compound & symmetry & system & experimental value & functional & remark & result \\
\hline
TiO(SO4) & P2_12_12_1, orthorhombic & - & - & HSE06 hybrid DFT & - & calculated band-gap energy 4.24 eV \\
Ba8Mn8O23 & Amm2 & - & - & r2SCAN+U & - & rigidity modulus 46 GPa; E 119 GPa \\
HfW15B16 & C2, monoclinic & - & - & r2SCAN meta-GGA & - & rigidity modulus 205 GPa; E 514 GPa \\
Y3C & C2/m, monoclinic & - & - & rev-vdW-DF2 & - & calculated band-gap energy 0.00 eV \\
Ag2SiTeS2 & Imm2 & (100) surface & - & r2SCAN+rVV10 & - & specific surface energy 0.40 J m⁻² \\
NbSi & Cmcm, orthorhombic & dilute limit of Zn doping & - & r2SCAN meta-GGA & - & ΔH_sol(Zn) 0.19 eV; dissolution energy of zinc at saturation 0.19 eV; misfit volume of Zn 1.6 Å^3 \\
marokite (CaMn2O4) & - & - & ordered moment 3.6 μB (orthorhombic, for Mn, 4.2 K) & r2SCAN meta-GGA & - & maximum local magnetic moment 3.18 Bohr magnetons; magnetisation μ0M 0.00 T; energy advantage of parallel spin alignment over the best alternative arrangement -61 meV per magnetic atom \\
CdCN2 & I-42d, tetragonal & - & - & HSE06 hybrid DFT & - & calculated smallest valence-to-conduction band separation at the same k-point 4.09 eV; calculated band gap with SOC 3.77 eV \\
PdAg2Se & Cmcm, orthorhombic & - & - & r2SCAN meta-GGA & on (010) & U_PZC from r2SCAN -0.12 V; double-layer capacitance (r2SCAN) 8.7 μF/cm² \\
Mn13Fe3 & Amm2, orthorhombic & (0 1 1) slab & - & RPBE & relaxed again to an a axis 12% longer than its try's & Ead of N using RPBE -1.46 eV \\
ScCd3 & P6_3/mmc, hexagonal & (10-10) slab & - & r2SCAN meta-GGA & - & electron work function 4.15 eV \\
Ge3Te4 & R-3m, rhombohedral & (0001) slab & - & r2SCAN meta-GGA & - & specific surface energy 0.06 J m⁻² \\
Ca2CdN2 & I4/mmm, tetragonal & - & - & HSE06 hybrid DFT & - & calculated smallest valence-to-conduction band separation at the same k-point 1.72 eV; calculated band gap with SOC 0.86 eV \\
Gd4Ni3C5 & C2/m, monoclinic & (1 0 1) slab & - & r2SCAN meta-GGA & - & electron work function 3.83 eV \\
CdZnGe2P4 & I-4 & interstitial C & - & r2SCAN, against HSE06's band edges & - & donor CTL below the CB minimum 1.05 eV; deepest defect energy level (above the VBM or below the CBM, whichever is closer) 0.79 eV \\
Gd2NiRu3 & P6_3/mmc, hexagonal & - & - & r2SCAN meta-GGA & - & B0 158 GPa \\
CsGdZnTe3 & Cmcm, orthorhombic & - & - & r2SCAN meta-GGA & - & maximum local magnetic moment 7.02 Bohr magnetons; magnetisation μ0M 0.00 T; energy advantage of parallel spin alignment over the best alternative arrangement -2 meV per magnetic atom \\
FeCo4Ga & C2/m & interstitial P & - & r2SCAN meta-GGA & with the framework broken & E_bind (single P interstitial) -2.16 eV \\
Ba3CdO & I4/mcm & - & - & r2SCAN+rVV10 & - & crystal density 5.48 g/cc; formation energy ΔEcp relative to the most competing phases 1 meV/atom; energy of cohesion 3.45 eV per atom; D(EF) 0.61 per eV per atom \\
beta-FeP4 & - & interstitial C (C_i) & - & r2SCAN, against HSE06's band edges & - & donor CTL below the CB minimum 1.16 eV; deepest defect energy level (above the VBM or below the CBM, whichever is closer) 0.57 eV \\
Mg3Nb6O11 & P-3m1 & - & - & r2SCAN meta-GGA & - & crystal density 5.66 g/cc; formation energy ΔEcp relative to the most competing phases -18 meV/atom; energy of cohesion 6.43 eV per atom \\
BeCdGe2As4 & I-4, tetragonal & - & - & r2SCAN+rVV10 & - & net spin moment 0.00 μB per atom \\
Sc2ZnGe2 & P4/mbm, tetragonal & (1 0 0) slab, sites: 1 & - & RPA, on RPBE's structures & - & RPA adsorption energy of H -0.51 eV; CO adsorption energy E_ads calculated within the random-phase approximation (RPA) -0.70 eV; atomic hydrogen adsorption energy minus CO adsorption energy within the random-phase approximation (RPA) 0.19 eV \\
Y2AuGe & Amm2, orthorhombic & - & - & DFT (PBEsol) & - & net spin moment 0.00 μB per atom \\
LiZr2(AsO4)3 & R-3c, rhombohedral & - & - & HSE06 hybrid DFT & - & calculated smallest valence-to-conduction band separation at the same k-point 5.87 eV \\
KVMoO6 & Pnma, orthorhombic & (0 0 1) slab & - & r2SCAN meta-GGA & - & specific surface energy 0.35 J m⁻² \\
Zn2Ni9O13 & C2/m, monoclinic & - & - & r2SCAN meta-GGA & - & crystal density 6.56 g/cc; formation energy ΔEcp relative to the most competing phases 81 meV/atom; energy of cohesion 4.56 eV per atom; D(EF) 0.26 per eV per atom \\
GaZr4N3 & P6_3/mmc, hexagonal & - & - & DFT (PBEsol) & - & B0 197 GPa \\
Zn3AlAsS3 & R3m, rhombohedral & (11-20) slab & - & r2SCAN meta-GGA & - & IP 5.77 eV \\
Zr2Ta3Ge4 & Pnma & (111) surface & - & r2SCAN meta-GGA & - & electron work function 4.24 eV \\
PrSc11Al12N24 & Pm, monoclinic & (1 2 -1) slab & - & r2SCAN meta-GGA & - & specific surface energy 1.68 J m⁻² \\
MnTa2O6 & P4_2/mnm, tetragonal & - & MnTa2O6 (Pbcn): volume 11.71 Å³/atom (diffraction) & r2SCAN meta-GGA & - & V/N 11.8 Å^3/atom \\